First-principles data

| Crystal | Space group | Case | expt. | Theory | V/N [Å³/atom] |
|---|---|---|---|---|---|
| Zr2SeTe3 | P3m1 | - | - | r²SCAN+rVV10 | 29.8 |
| ordered ZnS0.5Se0.5 | P3m1 | ordered, space group P3m1, 38% unlike pairs | - | Stillinger-Weber (force field) | 21.4 |
| Au5Sb | R32 | +1.6% biaxial strain in the (0001) plane | - | DFT-PBEsol | 18.3 |
| TiNbN2 (titanium niobium nitride) | P-6m2 | external pressure of 4 GPa | - | PET-OMat-S (machine-learned potential) | 10.2 |
| MgCuP (magnesium copper phosphide) | Pnma | - | - | DFT-PBEsol | 14.5 |
| SnPbSSe | Pm | -2.25% uniaxial strain along [010] | - | DFT (LDA) | 24.7 |
| CsLaMoO5 (cesium lanthanum molybdenum oxide) | P4/nmm | external pressure of 3 GPa | - | PET-OMat-S (machine-learned potential) | 18.2 |
| GeSi3O8 | C2 | +2.4% uniaxial strain along [010] | - | DFT-PBEsol | 15.1 |
| Pd2AlSi2 | P-3m1 | - | - | DFT-PBEsol | 15.3 |
| Ba2BiTaO6 (barium bismuth tantalum oxide) | C2/m | -0.5% biaxial strain parallel to (100) | - | WC | 15.6 |
| spinel Co2CuS4 | - | external pressure of 1.5 GPa | Co2CuS4 (Fd-3m) at ambient pressure: volume = 15.14 Å³/atom (diffraction) | SevenNet-l3i5 (machine-learned potential) | 15.0 |
| body-centered cubic Mo | - | - | volume = 15.59 Å³/atom (diffraction) | DFT-PBEsol | 15.4 |
| Cs2NaFeF6 (cesium sodium iron fluoride) | Fm-3m | -3% biaxial strain parallel to (001) | unstrained Cs2NaFeF6 (Fm-3m): volume = 16.68 Å³/atom (diffraction) | SevenNet-0 (machine-learned potential) | 17.1 |
| Ge3Si5 | Pmm2 | +1.5% biaxial strain in the (001) plane | - | Tersoff (force field) | 21.3 |
| Si4Ge2CSn | P3m1 | ordered, space group P3m1, 31% unlike pairs | - | GFN1-xTB (tight binding) | 20.2 |
| YHf2Zr intermetallic | Pmm2 | - | - | DFT (LDA) | 22.7 |